Computed values

VPO5 (space group C2/m), +1.5% shear strain between [010] and [100]
functional: HSE06
calculated lowest direct band-gap energy E_dir: 3.564 eV

CdZn5S6 (space group P3m1)
functional: HSE06@PBE
calculated lowest direct band-gap energy E_dir: 2.530 eV

zincblende tin monocarbide
functional: GW (G₀W₀@PBE)
calculated lowest direct band-gap energy E_dir: 1.330 eV

W3MoS8 (space group Pmm2), biaxial ε∥ = +1.6%, (010) plane
functional: HSE06@PBE
calculated lowest direct band-gap energy E_dir: 2.024 eV
experimental value: Mo0.25W0.75S2 (alloy, P63/mmc): band gap = 2.27 eV (1 layer, 300 K, scanning tunnelling spectroscopy)

InGaSe2, sheet
functional: HSEsol
calculated lowest direct band-gap energy E_dir: 2.191 eV

Zn2SnGeO6 (space group R3), biaxial ε∥ = -1%, (0001) plane
functional: HSE06@PBE
calculated lowest direct band-gap energy E_dir: 3.622 eV

InGa2AlO6 (space group Cm)
functional: HSE06
calculated lowest direct band-gap energy E_dir: 4.088 eV

zincblende cadmium monosulfide (space group F-43m), biaxial ε∥ = +1.5%, (111) plane
functional: LDA
calculated lowest direct band-gap energy E_dir: 0.646 eV
experimental value: unstrained CdS (sphalerite, F-43m): band gap = 2.42 eV (298 K)